{"formula": "InGa7AsP7", "sg": "No. 6", "case": "two solute atoms far from each other", "xc": "PBEsol+D3", "remark": "doubtful: it includes the strain energy of another functional's geometry", "energy change ΔE on forming the pair from isolated defects [eV]": 0.082}
{"formula": "NiSn", "case": "(11-20) film, about 14 Å thick, with Sb for the outermost Sn", "xc": "PBEsol", "work function φ [eV]": 4.71}
{"formula": "Nb2IrSi2", "sg": "No. 12", "case": "Bi-on-Si substitution (BiSi) (next to 1 Ir, 7 Nb and 1 Si), 1 out of 12", "xc": "PBEsol", "DOS within ~0.4 eV of EF [states/eV per atom]": 0.502}
{"formula": "Sr5Sn3", "sg": "No. 69", "case": "neutral H interstitial (H_i), 32 atoms per supercell", "xc": "r2SCAN", "maximum displacement of a host atom from its unrelaxed position [Å]": 0.207}
{"formula": "HfZr3STe7", "sg": "No. 156", "case": "neutral Zr-on-Te antisite (ZrTe) (site 4 of 7), 48 atoms per supercell", "xc": "r²SCAN+D3(BJ)", "DOS within ~0.4 eV of EF [states/eV per atom]": 0.368}
{"formula": "SrPd2Ge2", "sg": "No. 139", "case": "(100) surface, slab thickness = 6.6 Å", "xc": "optB88-vdW", "work function φ [eV]": 3.78}
{"formula": "V3C2", "sg": "No. 63", "xc": "PBEsol", "DOS within ~0.4 eV of EF [states/eV per atom]": 0.499}
{"formula": "Ag2SnTe3", "sg": "No. 43", "xc": "optB88-vdW", "theoretical widest band gap in the vicinity of the Fermi level [eV]": 0.569, "expt.": "Ag2SnTe3 (phase not stated): band gap = 0.08 eV (electrical)"}
{"formula": "VSn2S6", "sg": "R-3", "case": "sheet, 1 layer", "xc": "r2SCAN", "remark": "doubtful: it includes the strain energy of another functional's geometry", "E_form [eV per atom]": -0.58}
{"formula": "Ba2HgO2Br2", "sg": "No. 12", "case": "Te-on-Br substitution (TeBr), 1 out of 8", "xc": "PET-OMat-S (machine-learned potential)", "substitutional energy [eV]": 2.66}
{"formula": "SrCuO2", "sg": "Cmcm", "case": "Re substituting for Cu, 1 in 8", "xc": "HSE06", "remark": "doubtful: the cells may be in different spin or electronic states, so their differences needn't come from the stated change", "substitutional energy [eV]": -2.63}
{"formula": "GaGe2Sb", "sg": "I-42d", "case": "neutral Ge vacancy, 32-atom cell, from the pure elements", "xc": "r2SCAN", "E_form [eV]": 1.19}
{"formula": "TaNbSn2S4Se4", "sg": "P-1", "xc": "r²SCAN+D3(BJ)", "mean nearest-neighbour (NN) distance of tantalum for a coordination number of 6 [Å]": 2.517}
{"formula": "TiNb2Ru6Al3", "sg": "No. 71", "xc": "MACE-MPA-0 (machine-learned potential)", "remark": "without LO-TO splitting", "highest-frequency Γ mode without LO–TO splitting [1/cm]": 334}
{"formula": "HfTa2Pt2S10", "sg": "P-1", "case": "neutral Hf interstitial, 30-atom cell", "xc": "BEEF-vdW", "DOS within ~0.4 eV of EF [states/eV per atom]": 0.297}
{"formula": "GdRuO4", "sg": "No. 14", "case": "(001) surface, slab thickness = 10.8 Å", "xc": "r2SCAN", "remark": "not the ground state; doubtful", "largest local spin magnetic moment μ_spin [μB]": 6.756}
{"formula": "CaThBr6", "sg": "No. 51", "xc": "HSE06+D3(BJ)", "theoretical widest band gap in the vicinity of the Fermi level [eV]": 3.249, "theoretical energy of the lowest unoccupied state relative to the highest occupied state [eV]": 3.249}
{"formula": "Ba2SnSiGe2", "sg": "No. 7", "xc": "r2SCAN", "mass per unit volume [g cm⁻³]": 5.326, "average nearest-neighbor distance [Å]": 2.814, "cell parameter a [Å]": 5.482, "cell parameter along the b axis [Å]": 8.631, "cell parameter along the c axis [Å]": 7.467, "angle between the a and c axes of the conventional cell [°]": 90.08}
{"formula": "VMo", "sg": "No. 227", "xc": "mBEEF", "theoretical electronic band gap [eV]": 0.00}
{"formula": "ordered In0.75Ga0.25P", "sg": "No. 160", "case": "Zn-on-In substitution (ZnIn) (site 2 of 6), 1 out of 18", "xc": "HSE06", "theoretical widest band gap in the vicinity of the Fermi level [eV]": 1.190, "theoretical energy of the lowest unoccupied state relative to the highest occupied state [eV]": 0.000, "expt.": "In0.75Ga0.25P (P63mc): band gap = 1.6 eV (nanostructure, 10 K, photoluminescence assigned to band-to-band emission)"}
{"formula": "Ga2MnWO8", "sg": "Cmmm", "xc": "PBEsol", "cell volume per atom [Å^3/atom]": 10.2}
{"formula": "MoPd2", "sg": "No. 139", "case": "In-on-Pd substitution (InPd), 1 out of 18", "xc": "r2SCAN", "DOS within ~0.4 eV of EF [states/eV per atom]": 0.726}
{"formula": "Co3Si2", "sg": "P-3m1", "case": "Al substituting for Si, 1 in 12", "xc": "r2SCAN", "cell parameter a [Å]": 3.744, "cell parameter along the c axis [Å]": 4.667, "average nearest-neighbor distance at the 8-coordinate dopant site [Å]": 2.356, "per-atom volume change ΔV/V0 [%]": 0.768}
{"formula": "Sr2CdO3", "sg": "No. 71", "case": "neutral Cd-on-Sr antisite (CdSr), 30 atoms per supercell", "xc": "r²SCANh", "theoretical widest band gap in the vicinity of the Fermi level [eV]": 2.862, "theoretical energy of the lowest unoccupied state relative to the highest occupied state [eV]": 2.862}